DFT results

Calculations on InS (indium monosulfide) (space group Fm-3m) (at 1.5 GPa) with DFT-LDA yield a V/N of 20.8 Å^3/atom. Experimentally, InS (Pnnm) at ambient pressure has a volume of 23.29 Å³/atom (diffraction).

Calculations on Y8Pd (space group P-62m) with DFT (r2SCAN) yield a unit-cell parameter a of 9.208 Å, a c-axis lattice parameter of 3.742 Å, a mass per unit volume of 4.942 g/cm^3, a mean nearest-neighbour distance of 3.186 Å, a shortest bond length from Y to its first coordination sphere of 2.923 Å and a longest Y bond length in the first coordination shell of 3.831 Å.